Calculations on In4GaAlAs6 (indium gallium aluminum arsenide) (P3m1) with r2SCAN meta-GGA (remark: without LO-TO splitting) yield a maximum zone-center phonon frequency (no LO-TO splitting) of 359 1/cm.

With N12, we obtain for the In-Cu-Bi compound InCu2Bi (Pmmn) a volume per atom of 19.6 Å³ per atom.

Calculations on zinc-blende LuN with DFT (PBEsol) (remark: without LO-TO splitting) yield a maximum zone-center phonon frequency (no LO-TO splitting) of 478 1/cm. Measurements on LuN (Fm-3m) find a highest zone-centre phonon of 273 cm⁻¹ (film, far-infrared FTIR).

With rMS-RPBEl, we obtain for ordered Mg1.5Zn0.5In (P4/mmm) an average DOS within approximately ±0.2 eV of the Fermi level of 0.397 states/eV per atom.

With r2SCAN meta-GGA, we obtain for the Sr-La-Ag-Ga compound SrLaAg2Ga2 (P-3m1) (-1.2% uniaxial strain along [11-20]) an average DOS within approximately ±0.2 eV of the Fermi level of 0.895 states/eV per atom.

With r2SCAN meta-GGA, we obtain for Rb4AlGa3Si2Ge2 (Imm2) (+2.4% uniaxial strain along [001]) a total energy per atom referenced to zero strain of 5.037 meV atom⁻¹ and a uniaxial normal stress (compression negative) of 2.222 GPa.

With DFT (PBEsol), we obtain for Ga4B3As7 (R3m) a compression modulus of 87 GPa.

Calculations on the Co-Cu-Ni compound Co2Cu5Ni (P2/m) with MACE-MPA-0 (machine-learned potential) yield an enthalpy of formation of 0.08 eV per atom.

With SevenNet-l3i5 (machine-learned potential), we obtain for WGeSi (C2/m) a compression modulus of 199 GPa.

With BEEF-vdW, we obtain for Ir5Pt3 (P4/mmm) a volume per atom of 15.1 Å³ per atom.

Calculations on MgPtTe (F-43m) with HSE06 hybrid DFT yield an average DOS within approximately ±0.2 eV of the Fermi level of 0.112 states/eV per atom.

With DFT (PBEsol), we obtain for CsCa4As3 (cesium calcium arsenide) (P4/mmm) an average electron effective mass of 0.35 m₀.

Calculations on the Mg-In-Zr-Cu compound MgInZr8Cu2 (I4/mmm) with PET-OMat-S (machine-learned potential) yield an arithmetic mean of the Voigt and Reuss shear moduli of 35.15 GPa, an isotropic Young's modulus in the Voigt–Reuss–Hill (VRH) scheme of 92.17 GPa, an ω_max(Γ) of the simulation cell of 238.9 1/cm, a mixing energy relative to MgZr4Cu and InZr4Cu in the P4/mmm structure of -16.99 meV atom⁻¹, a polycrystalline Poisson's ratio ν (Hill average) of 0.311 and an isotropic aggregate VP of 4.434 km s⁻¹.

Calculations on Ba2N2F (C2/c) with r2SCAN meta-GGA yield a lattice parameter a of 13.91 angstrom, a cell length b of 4.180 angstrom, a length of lattice vector c of 7.036 angstrom, a density of 5.391 g cm⁻³, a mean nearest-neighbor separation of 2.085 angstrom and a β angle of the conventional unit cell of 104.3 °.

Calculations on Mg2ZnCd3Se4Te2 (Cm) with GW (G0W0@PBEsol) yield a calculated E_gap of 1.56 eV.

With PET-MAD-S 1.6 (machine-learned potential), we obtain for Hf2TaIrO8 (hafnium tantalum iridium oxide) (Cmm2) a compression modulus of 229 GPa.

With rVV10, we obtain for LiMnCl6 (lithium manganese chloride) (C2/m) (on the lattice of LiTcCl6) a maximum site-projected spin moment of 2.705 Bohr magnetons.

Calculations on Pb2SSe (I41/amd) with r2SCAN meta-GGA yield a lowest zone-centre optic mode frequency (negative when imaginary) of -27.83 1/cm.

Calculations on CSi9 (Imm2) with HSE06 hybrid DFT (remark: doubtful) yield a calculated smallest direct gap of 0.408 eV.

With DFT (PBEsol), we obtain for HfTiSi (Ima2) a lowest zone-centre optic mode frequency (negative when imaginary) of 119.0 1/cm, an electron-phonon coupling parameter of 0.257 and an electronic mean free path ℓ at room temperature of 7.904 nm.

With rVV10, we obtain for Ti2WMoS2Se6 (Pmm2) (-1% biaxial strain in the (010) plane) a volume per atom of 21.0 Å³ per atom.

With OFR2, we obtain for FeRhCoSi (iron rhodium cobalt silicide) (F-43m) a total magnetic moment per atom of 1.26 μB/atom.

Calculations on La2S2Te (Immm) with HSE06 hybrid DFT yield a calculated E_gap of 2.75 eV.

Calculations on ordered InAs0.5Sb0.5 (R-3m) with DFT (PBEsol) yield a density of 7.069 g cm⁻³, a mean nearest-neighbor separation of 2.878 angstrom, a lattice parameter a of 4.053 angstrom, a length of lattice vector c of 21.12 angstrom and an In-site bond length averaged over the 6 nearest neighbours of 2.932 angstrom.